Calculated properties

## C40 tantalum digermanide
r²SCAN results
frequency of the lowest Γ-point optical mode (negative values denote imaginary frequencies): 73.07 cm-1

## Sn₂Mg₂P₃As (No. 5), biaxial ε∥ = +1.5%, (001) plane
GGA-PBEsol results
frequency of the lowest Γ-point optical mode (negative values denote imaginary frequencies): 74.17 cm-1

## Bi₄Se₃ (No. 166), in the unit cell of Sb₄Se₃
rVV10 results
frequency of the lowest Γ-point optical mode (negative values denote imaginary frequencies): 20.56 cm-1

## ScTaAg8 (P4/m)
GGA-PBEsol results
frequency of the lowest Γ-point optical mode (negative values denote imaginary frequencies): 86.82 cm-1

## AuMgBa (No. 129)
GGA-PBEsol results
frequency of the lowest Γ-point optical mode (negative values denote imaginary frequencies): 48.43 cm-1
phonon-limited basal-plane resistivity at 300 K: 26.38 μΩ cm
electron-phonon coupling constant λ: 0.522
electronic mean free path ℓ at 300 K: 5.218 nm

## LaFeCo2 (R-3m)
r²SCAN results
frequency of the lowest Γ-point optical mode (negative values denote imaginary frequencies): 82.33 cm-1

## SrOBr (No. 12)
DFT-LDA results
frequency of the lowest Γ-point optical mode (negative values denote imaginary frequencies): 64.05 cm-1

## NiIn2SnBi (P3m1)
PET-OMat-S (machine-learned potential) results
frequency of the lowest Γ-point optical mode (negative values denote imaginary frequencies): 49.69 cm-1

## barium metatantalate (No. 162), biaxial ε∥ = -3%, (112̄0) plane
r²SCAN results
frequency of the lowest Γ-point optical mode (negative values denote imaginary frequencies): 27.07 cm-1
ε∞ (isotropic average): 3.782
mean long-wavelength refractive index: 1.945

## As2Se3 (C2/m), -3% uniaxial strain along [100]
rVV10 results
frequency of the lowest Γ-point optical mode (negative values denote imaginary frequencies): 45.38 cm-1

## CaCdAl8O14 (C2)
GGA-PBEsol results
frequency of the lowest Γ-point optical mode (negative values denote imaginary frequencies): 60.72 cm-1
ε∞ (isotropic average): 2.983
mean long-wavelength refractive index: 1.727

## SrRhO6I (P312)
SevenNet-l3i5 (machine-learned potential) results
frequency of the lowest Γ-point optical mode (negative values denote imaginary frequencies): 113.9 cm-1

## Li2O (Fm-3m), +4.5% uniaxial strain along [001]
GGA-PBEsol results
frequency of the lowest Γ-point optical mode (negative values denote imaginary frequencies): 409.8 cm-1
ε∞ (isotropic average): 2.960
mean long-wavelength refractive index: 1.720
birefringence n∥ − n⊥ relative to the optic axis: -0.005
experiment: unstrained Li2O (Fm-3m): electronic permittivity = 2.68 (infrared reflectivity); unstrained Li2O (antifluorite (C1), Fm-3m): refractive index = 1.644 (at 589 nm)

## Mo₃Ta₂ (No. 139)
GGA-PBEsol results
frequency of the lowest Γ-point optical mode (negative values denote imaginary frequencies): 92.74 cm-1
phonon-limited basal-plane resistivity at 300 K: 4.843 μΩ cm
ρc (phonon-limited, 300 K): 6.036 μΩ cm
electron-phonon coupling constant λ: 0.303
electronic mean free path ℓ at 300 K: 16.73 nm
experiment: Mo0.6Ta0.4 (alloy, Im-3m): resistivity = 21.2 μΩ cm (273 K, dc four-probe)

## Fe5Ga (C2/m)
PET-OMat-S (machine-learned potential) results
frequency of the lowest Γ-point optical mode (negative values denote imaginary frequencies): 130.8 cm-1

## carbon dioxide (No. 205)
vdW-DF2 results
frequency of the lowest Γ-point optical mode (negative values denote imaginary frequencies): 71.82 cm-1